## NiCoSi4 (R-3m), at 1.5 GPa
SCAN results
calculated band gap: 0.00 eV

## Nb2S5 (C2/m)
r2SCAN results
calculated band gap: 0.00 eV

## orthorhombic SnGeO4 (#65)
GW (G0W0@PBE) results
calculated band gap: 2.64 eV

## InAl3O6 (R-3)
GW (G0W0@PBE) results
calculated band gap: 6.08 eV

## cubic Cu3In (#221)
PBE+SOC results
calculated band gap: 0.00 eV

## anti-K2NiF4-type Ba4As2O
PBEsol results
calculated band gap: 0.54 eV

## paraelectric LiNbO3 (R-3c), +3% uniaxial strain along [1-100], other dimensions held
HSE06@PBE results
calculated band gap: 4.41 eV
experiment: unstrained LiNbO3 (R3c): band gap 3.76 eV (powder, diffuse reflectance)

## rhombohedral ZrTaC2 (#166), +1.2% shear, axes [0001] and [1-100]
PBE results
calculated band gap: 0.00 eV

## orthorhombic BaCaTi2O6 (#25), +1.5% [010] uniaxial strain
HSE03 results
calculated band gap: 3.09 eV

## triclinic In6P3As2Sb (#1)
LDA results
calculated band gap: 0.00 eV

## cubic perovskite barium titanate, -4.5% (001) biaxial strain, out-of-plane dimension fixed
GW (G0W0@PBE) results
calculated band gap: 3.25 eV
experiment: unstrained BaTiO3 (Pm-3m): band gap 3.41 eV (thermal gap from high-temperature equilibrium conductivity (above 600 C), conductivity minimum vs PO2)

## orthorhombic lithium metatitanate (#71), +3.38% shear, axes [001] and [100]
GW (G0W0@PBEsol) results
calculated band gap: 4.04 eV